DFT results

optB88-vdW gives substitutional I on the Se site in tetragonal AgAl₃As₂Se₂ (P4̄m2) (doped with 25% iodine) a calculated widest band gap in the vicinity of the Fermi level of 0.236 eV and a calculated HOMO-LUMO gap of 0.000 eV.
Experiment gives undoped InGaS3 (P61) a band gap of 2.73 eV (imaging spectroscopic ellipsometry). DD-RSH-CAM predicts that substitutional Nb on the In site in hexagonal InGaS₃ (P6₁) (1 in every 6 substituted) has a calculated widest band gap in the vicinity of the Fermi level of 2.256 eV, a calculated HOMO-LUMO gap of 2.256 eV, a total spin moment m_s of the cell of 2 μB and a largest atomic spin magnetic moment of 1.308 μB.
DFT (PBEsol) predicts that substitutional Re on the Mn site in tetragonal MnAgIn₂Te₄ (I4̄2m) (1 in every 4 substituted) has an electronic density of states near the Fermi level (within about 0.4 eV) of 0.372 states/eV per atom, a spin polarization near the Fermi level of -28.11 %, a total spin moment m_s of the cell of 13.54 μB and a largest atomic spin magnetic moment of 4.101 μB.
DFT (PBEsol) predicts that rhombohedral Li₄BaAs₂ (R3̄m) has a lowest optical phonon frequency at Γ (imaginary shown as negative) of 77.19 cm-1.